Computed values

r2SCAN+D4 gives trigonal Al<sub>2</sub>GeSe<sub>3</sub>Br<sub>2</sub> (space group P-3m1, No. 164) a ΔE<sub>f</sub> of -0.87 eV atom⁻¹.
When CuGaS2 (I-42d) is measured, the band gap is 2.5 eV (chalcopyrite). PBE0 predicts that chalcopyrite CuGaS<sub>2</sub> has a PBE0 band gap of 2.82 eV.
r2SCAN+D4 gives monoclinic SbNS<sub>2</sub>F<sub>6</sub> (space group C2/m, No. 12) a ΔE<sub>f</sub> of -1.65 eV atom⁻¹.
GGA-PBEsol gives KBe2P2 (space group I4/mmm) a line resistivity at 8 nm linewidth and 300 K (square cross-section) of 27.4 micro-ohm cm.
r²SCAN predicts that trigonal Na<sub>24</sub>BeTe<sub>7</sub>F<sub>12</sub> (space group P3m1, No. 156) has a ΔE<sub>f</sub> of -2.12 eV atom⁻¹.
r2SCAN+rVV10 gives LiCa2CuSb4 (space group P-4m2) a ΔE<sub>f</sub> of -0.65 eV atom⁻¹.
r²SCAN predicts that orthorhombic BaAg<sub>2</sub>Te<sub>2</sub> (space group Pnma, No. 62) has a clamped-ion permittivity ε<sub>∞</sub> computed with the r2SCAN functional of 9.12.
linear response in PBEsol predicts that tetragonal BaPdPtIn<sub>2</sub> (space group I4mm, No. 107) has an electron-phonon interaction constant λ of 0.42.
r²SCAN gives monoclinic TbScTa<sub>2</sub>O<sub>8</sub> (space group P2, No. 3) a mean atomic volume of 12.2 A^3/atom.
In experiments on PbI2 (P-3m1), the electronic permittivity is 6.1 (in the basal plane, infrared reflectivity). r²SCAN predicts that 2H-PbI<sub>2</sub> has an ion-clamped dielectric constant of 5.66.
Experimentally, CsIO3 (R3m) has a band gap of 4.2 eV (powder). HSE predicts that rhombohedral CsIO<sub>3</sub> (space group R3m, No. 160) has a calculated E<sub>g</sub> (direct) of 4.30 eV.
DD-r2SCANH with spin-orbit coupling gives hexagonal LaI<sub>3</sub> (space group P6<sub>3</sub>/m, No. 176) a DD-r²SCANH direct–fundamental gap difference E<sub>g</sub>,dir − E<sub>g</sub> of 0.00 eV.
r²SCAN predicts that orthorhombic BaH<sub>2</sub>TeO<sub>2</sub>F<sub>4</sub> (space group Pmn2<sub>1</sub>, No. 31) has a clamped-ion permittivity ε<sub>∞</sub> computed with the r2SCAN functional of 2.68.
r2SCAN+rVV10 gives tetragonal BaAuTl<sub>3</sub> (space group I4mm, No. 107) a ΔE<sub>f</sub> of -0.40 eV atom⁻¹.
r²SCAN predicts that ilmenite-type NaNbO<sub>3</sub> (space group R-3, No. 148) has a highest zone-centre vibrational wavenumber excluding the longitudinal-optical (LO) shift of 795 cm⁻¹, a frequency of the most intense Raman mode in the 120–400 cm⁻¹ range of 286 cm⁻¹, a Raman efficiency of the most intense line between 120 and 400 cm⁻¹ of 92.7 10⁻⁹ per cm and steradian, a total Raman efficiency S<sub>tot</sub> in the 120–400 cm⁻¹ window without LO lines of 283.7 10⁻⁹ per cm and steradian and an integrated intensity of the strongest Raman peak between 120 and 400 cm⁻¹ relative to the whole spectrum of 10 %.
r2SCAN+rVV10 predicts that orthorhombic LaBiO<sub>2</sub>Te (space group Cmcm, No. 63) (remark: without LO-TO splitting) has a maximum zone-center phonon frequency (no LO-TO splitting) of 482 cm⁻¹.